First-principles data

Zn3Ge5Re4O6N10 (R3m) by DD-r2SCANH with spin-orbit coupling => calculated band gap 2.73 eV
AlBN2 (Pna2_1) by HSE06 hybrid DFT => calculated band gap 6.31 eV
K12Cd6Te11 (Cm) by DD-RSH-CAM with spin-orbit coupling => calculated band gap 2.63 eV
Na3LuBi2Te6 (C2/m) by r2SCAN+rVV10 => calculated band gap 1.91 eV
PdSeS (P2_12_12_1) by r2SCAN+rVV10 => calculated band gap 0.12 eV; vs expt.: PdSeS (alloy, Pbca): band gap = 0.65 eV
W3Se5S (Cmc2_1) by HSE06+D3 => calculated band gap 1.17 eV
CdBeTe2 (P4_12_12) by r2SCAN+rVV10 => calculated band gap 2.00 eV
RbK2NaIn4O8 (R-3m) by r2SCANh => calculated band gap 3.63 eV
La3NTe (Pnma) by r2SCAN+rVV10 => calculated band gap 0.00 eV
Ca3YO4 (Pm-3m) by r2SCAN meta-GGA => calculated band gap 0.00 eV
SrMgSn2O6 (R-3) by HSE06 hybrid DFT => calculated band gap 4.38 eV
Sn2SeS (R3m) by HSE06 hybrid DFT => calculated band gap 0.63 eV